Simulation summary

We ran PBEsol on a Ni_Cu center in hexagonal barium gold copper arsenide Ba₂AuCuAs₂ (No. 187) (substituted fraction x = 1/4) and found that its D(E) averaged from about 0.4 eV below to about 0.4 eV above EF is 0.254 states/eV per atom.
When the (001) monoclinic Ag-Cu compound AgCu₄ surface (No. 12) (12.4 Å slab) is calculated with MACE-MPA-0 (machine-learned potential), the E_surf is 1.43 J/m².
When Ag3Cu4 (Fmmm) is calculated with r²SCAN, the atomic volume is 14.0 A^3/atom.
When the (110) tetragonal Zr-Pd compound Zr₃Pd₅ surface (No. 123) (9.7 Å slab) is calculated with r²SCAN, the D(E) averaged from about 0.2 eV below to about 0.2 eV above EF is 0.622 states/eV per atom.
We ran PBEsol on tetragonal Hf-Pd-Au compound Hf₂PdAu₃ (No. 99) and found that its D(E) averaged from about 0.2 eV below to about 0.2 eV above EF is 0.296 states/eV per atom, its modulus of rigidity (Hill average) is 63.62 GPa, its isotropic Young's modulus in the Voigt–Reuss–Hill (VRH) scheme is 170.9 GPa, its C11 is 215.9 GPa, its C12 is 180.9 GPa and its C13 is 127.8 GPa.
When a neutral Ga_Al center in tetragonal ordered In₀.₂₅Ga₀.₅Al₀.₂₅As (No. 82) (32-atom supercell) is calculated with r²SCAN, the average outward movement of the atoms coordinating the defect site is 0.003 angstrom and the largest host-atom relaxation distance is 0.006 angstrom.
When hexagonal potassium indium oxide KInO₂ (No. 194) is calculated with MACE-MPA-0+D3(BJ) (machine-learned potential), the atomic volume is 14.7 A^3/atom.
We ran mBEEF on the (100) orthorhombic Rb₂PdSSe surface (No. 44) (7.4 Å slab) (remark: doubtful: it includes the strain energy of another functional's geometry) and found that its E_surf is 0.64 J/m².
When the (001) monoclinic Y-Pt-In compound Y₂Pt₂In₃ surface (No. 12) (20.3 Å slab) is calculated with HISS, the D(E) averaged from about 0.2 eV below to about 0.2 eV above EF is 0.497 states/eV per atom.
We ran PET-OMat-S (machine-learned potential) on Ca2Bi3 (C2/m) (remark: without LO-TO splitting) and found that its highest phonon wavenumber at q = 0 (without LO–TO splitting) is 163 cm^-1.
When the (100) tetragonal Ta-Nb-Pd compound TaNbPd surface (No. 129) (4.9 Å slab) is calculated with PBEsol, the E_surf is 2.70 J/m².
When hexagonal hafnium zirconium tantalum nitride HfZr₂TaN₄ (No. 187) is calculated with PBEsol, the D(E) averaged from about 0.4 eV below to about 0.4 eV above EF is 0.320 states/eV per atom.
We ran HSE06 on B substituting for C in Zr8C3N4O (R-3m) (1 in 6) (remark: doubtful: it includes the strain energy of another functional's geometry) and found that its substitutional energy is 0.81 eV.
We ran OFR2 on the (0001) rhombohedral Ti-Pt-Zn compound Ti₂Pt₃Zn₂ surface (No. 166) (13.2 Å slab) (remark: doubtful: it includes the strain energy of another functional's geometry) and found that its E_surf is 0.98 J/m².
We ran HSE06 on the (100) surface of Cs2TlSb (Imm2) (11.5 Å film) and found that its VBM depth below vacuum is 2.23 eV.
We ran LDA on tetragonal BaMgAsH (No. 129) and found that its compression modulus is 42 GPa.
When the (112̄0) trigonal nickel bismuth telluride NiBiTe surface (No. 156) (12.0 Å slab) is calculated with HSE06, the work function is 4.70 eV.
We ran r²SCAN on a Si_O center (6-fold site) in A-La₂O₃ (5.56% Si-doped) and found that its a is 3.970 angstrom, its unit-cell parameter c is 6.292 angstrom, its mean dopant–neighbour distance over the 6 closest atoms is 2.969 angstrom and its volume change per atom is 4.857 %.
When triclinic Ag₂Cu₄O₇F (No. 1) (intermediate pair) is calculated with PBEsol, the D(E) averaged from about 0.4 eV below to about 0.4 eV above EF is 0.475 states/eV per atom and the E_int of the pair (< 0 for attraction) is -0.105 eV.
When the (101̄0) trigonal Y-Au-Zn compound Y₃AuZn₂ surface (No. 164) (13.0 Å slab) is calculated with vdW-DF3-opt2, the computed bandgap energy is 0.00 eV.
When W5RuIr4 (P4/mmm) is calculated with PET-OMat-S (machine-learned potential), the formation enthalpy is -0.21 eV per atom.
We ran PBEsol on Au substituting for Pd (site 2 of 3) in Ba2Pd4ZnAs3 (P-4m2) (1 in 16) and found that its D(E) averaged from about 0.4 eV below to about 0.4 eV above EF is 0.479 states/eV per atom.
We ran r²SCAN on orthorhombic Sc-Hf-Zr compound Sc₃Hf₄Zr₄ (No. 71) and found that its a is 3.201 angstrom, its b-axis lattice constant is 4.505 angstrom, its unit-cell parameter c is 35.42 angstrom, its density is 7.890 g/cm3, its average distance from each atom to its closest neighbor is 3.119 angstrom and its min. internuclear distance is 3.093 angstrom.
We ran MVS on the (001) surface of CsAgSe4 (P212121) (13.9 Å film) and found that its CBM depth below vacuum is 2.61 eV.
When a neutral Sn_Ge center in orthorhombic ordered Sn₀.₂₅Ge₀.₅Si₀.₂₅O₂ (No. 65) (24-atom supercell, elemental reference states) is calculated with BLYP+D3 (remark: doubtful: it includes the strain energy of another functional's geometry), the defect formation enthalpy ΔHf is 1.24 eV.
We ran HSE06 on LiC2O2 (C2/m) and found that its a is 7.317 angstrom, its b-axis lattice constant is 9.504 angstrom and its unit-cell parameter c is 3.350 angstrom. In experiments on it, a = 7.107, b = 9.563, c = 3.297 Å (295 K, X-ray powder diffraction, on the paper's own axes).
We ran PBEsol on the (110) tetragonal Co-Pd-Al compound CoPd₂Al₃ surface (No. 123) (6.2 Å slab) and found that its D(E) averaged from about 0.2 eV below to about 0.2 eV above EF is 0.526 states/eV per atom, its spin polarisation near the Fermi level is -13.19 % and its max. atomic spin moment ms is 0.365 μB.
When a neutral V_Pt center (site 3 of 4) in orthorhombic ordered PtGe₀.₅Si₀.₅ (No. 26) (32-atom supercell) is calculated with rev-vdW-DF2, the D(E) averaged from about 0.4 eV below to about 0.4 eV above EF is 0.275 states/eV per atom.
We ran r2SCAN+rVV10 on orthorhombic Mn-Fe-Pt-Pd compound MnFe₃PtPd (No. 25) and found that its D(E) averaged from about 0.2 eV below to about 0.2 eV above EF is 0.464 states/eV per atom, its spin polarisation near the Fermi level is -40.01 % and its max. atomic spin moment ms is 3.759 μB.
When the (100) tetragonal ordered CdS₀.₂Se₀.₈ surface (No. 82) (9.5 Å slab) is calculated with PBEsol, the E_surf is 0.63 J/m².
When Ga6Al9As2P10Sb3 (C2) (close pair) is calculated with r2SCAN50, the computed largest energy gap near the Fermi level is 3.439 eV and the computed energy separation between the highest filled and lowest empty states is 3.439 eV.
When the (100) orthorhombic CaHOF surface (No. 31) (10.6 Å slab) is calculated with r²SCAN, the VBM depth below vacuum is 6.06 eV.